HSE06@PBE run on ordered InAg2Cl2.5Br0.5 (P3m1), under biaxial strain of +2% in the (10-10) plane finished: calculated bandgap = 2.8 eV
PBE run on ordered Zr0.5Ti0.5Si2 (F222), uniaxial [010] strain of +1.6% finished: maximum distance from Ti to its first-shell neighbors = 3.323 angstrom, avg. transverse strain ε_T = -0.138 %
SevenNet-l3i5 (machine-learned potential) run on CuPt-ordered GaAs0.5Sb0.5 (R3m) finished: volume = 27 Å³/atom
MACE-MPA-0 (machine-learned potential) run on KNbO3 (Pm-3m) finished: volume = 13 Å³/atom [lab value: KNbO3 (P4mm): volume = 12.98 Å³/atom (diffraction)]
HSEsol run on GeCrTe3, 2D sheet finished: conduction band minimum below the vacuum level = 4.4 eV
r2SCAN run on NbW3C2N2 (Pmm2), under biaxial strain of -2% in the (001) plane (remark: doubtful) finished: E_strain = 24.45 meV/atom
PBEsol run on NaCrWS4 (P2/m) (remark: doubtful: it includes the strain energy of another functional's geometry) finished: formation energy per atom = -0.7 eV per atom
PBEsol run on epsilon-Co (P4_132) finished: magnetization M = 1.6 μB per atom [lab value: Co (phase not stated): saturation moment per atom = 1.72 μB (saturation, low temperature)]
r2SCAN run on GaAl4P4As (R3m), at 6 GPa finished: reciprocal of the direction-averaged inverse hole effective mass = 0.358 m_0
rev-vdW-DF2 run on Ta2W2Mo (Fmm2) finished: DOS within ~0.2 eV of E_F = 0.561 states/eV per atom
PBE+D3(BJ) run on Al2Se3 (P-3m1), +2.4% axial strain along [1-100] at fixed cross-section (remark: doubtful: the gap is so narrow that the bands may be inverted) finished: CBM effective mass = 0.27 m_0
PBE run on KBiTi2O6 (Amm2), under 8 GPa finished: calculated lowest direct band-gap energy E_dir = 2.851 eV [lab value: K0.5Bi0.5TiO3 (alloy, P4mm) at ambient pressure: optical gap = 3.01 eV (ceramic, direct-gap Tauc plot, UV-visible Tauc plot)]